Computed values

Q: What does DFT (PBEsol) give for Co3 Ni1 Si8 [Cmmm, No. 65] (biaxially strained by -0.8% in the (001) plane)?
A: The volume per atom is 12.4 Å3/atom.

Q: What does GFN1-xTB (tight binding) give for Si5 Sn1 [Imm2, No. 44] (biaxially strained by -3% in the (001) plane)?
A: The lowest zone-centre optic mode frequency (negative when imaginary) is 68.04 cm⁻¹.

Task: estimate the HSE06 hybrid DFT result for a nanosheet of Br1 Cl1 P2 Zr2 (in-plane strain: -2%, biaxial).
Answer: calculated band gap 0.00 eV

Q: What does DFT-LDA give for CrNbS4 [Cmmm] (-2.25% biaxial strain in the (001) plane)?
A: The magnetization M is 0.38 Bohr magnetons per atom.

Q: What does LAK give for Hf1 N1 O1 Sn1 [R3m, No. 160] (remark: doubtful: it includes the strain energy of another functional's geometry)?
A: The ΔEf is -1.66 eV/atom.

Q: What does PBE+D3(BJ) give for As3 Hg4 Na1 [P4/mmm, No. 123]?
A: The calculated band gap is 0.00 eV.

Task: estimate the r2SCAN meta-GGA result for Al1 La2 O6 Sc1 [I4/m, No. 87] ((001) biaxial strain, ε∥ = +3%, ε⊥ = 0).
Answer: ⟨dNN⟩ 2.066 Å, smallest first-neighbour distance of lanthanum 2.512 Å and largest La–ligand distance in the first coordination shell 2.846 Å

Task: estimate the WC result for Heusler VFe2Al (biaxially strained by -2% in the (110) plane).
Answer: lowest zone-centre optic mode frequency (negative when imaginary) 245.1 cm⁻¹

Q: What does PET-OMAD-S (machine-learned potential) give for Ge1 Si1 Sn2 [Pmm2, No. 25] (biaxially strained by -0.75% in the (100) plane)?
A: The volume per atom is 27.3 Å3/atom.

Q: What does SCAN give for orthorhombic Cu3AsS4 (remark: doubtful: the gap is so narrow that the bands may be crossed or inverted)?
A: The calculated band gap is 0.13 eV.
In experiments on Cu3AsS4 (Pmn21), the band gap is 1.28 eV (enargite).

Task: estimate the DFT-LDA result for Ag3 Ni2 Sr1 [P6/mmm, No. 191] (biaxially strained by +1% in the (0001) plane) (remark: doubtful).
Answer: mean density of states in a window of roughly ±0.2 eV centred on EF 0.569 states/eV per atom

Q: What does GFN1-xTB (tight binding) give for willemite-II Si3N4 (biaxially strained by +3% in the (001) plane) (remark: doubtful)?
A: The directionally averaged hole effective mass (harmonic mean) is 2.507 m0.

Task: estimate the DFT (PBE) result for Ge5 Ni1 Pt4 [P3m1, No. 156].
Answer: calculated band gap 0.00 eV

Task: estimate the DFT (PBE) result for Al1 O3 Y1 [Imma, No. 74] (biaxially strained by +1% in the (001) plane).
Answer: calculated Eg^dir 4.479 eV

Q: What does DFT-LDA give for AsSbSeTe2 [P21/m] (remark: without LO-TO splitting)?
A: The ω_max(Γ) is 201 cm⁻¹.

Task: estimate the r2SCAN meta-GGA result for Si4 Ti1 V1 [F222, No. 22].
Answer: mean density of states in a window of roughly ±0.2 eV centred on EF 0.312 states/eV per atom

Q: What does r2SCAN meta-GGA give for Pb1 Si1 [P63mc, No. 186] (under 2 GPa)?
A: The mean density of states in a window of roughly ±0.2 eV centred on EF is 0.033 states/eV per atom.

Task: estimate the DFT (PBE) result for Ge2 Nb1 Si2 Ti3 [Pmm2, No. 25].
Answer: mean density of states in a window of roughly ±0.2 eV centred on EF 0.541 states/eV per atom

Q: What does r2SCAN meta-GGA give for C4 Mo1 Ta2 V1 [C2/m, No. 12] (biaxially strained by -1% in the (001) plane)?
A: The volume per atom is 10.3 Å3/atom.

Q: What does optB88-vdW give for As1 B1 Ga1 Sb1 [R3m, No. 160]?
A: The ΔEf is 0.22 eV/atom.

Q: What does DFT-LDA give for Mn1 Pb1 [P213, No. 198] (remark: not the ground state)?
A: The magnetization M is 1.88 Bohr magnetons per atom.

Task: estimate the DFT (PBEsol) result for Ge1 Si2 [Cm, No. 8] (+2% [010] uniaxial strain, lateral dimensions fixed).
Answer: energy difference ΔE with respect to the unstrained lattice 4.301 meV per atom and σ_uniaxial (tensile > 0) 3.252 GPa

Q: What does DFT-LDA give for MoPt2Si3 [Pmc21] (remark: doubtful: it includes the strain energy of another functional's geometry)?
A: The ΔEf is -0.70 eV/atom.

Task: estimate the PET-MAD-S 1.6 (machine-learned potential) result for wurtzite InSb.
Answer: volume per atom 35.0 Å3/atom
In experiments on InSb (F-43m), the volume is 33.85 Å³/atom (diffraction).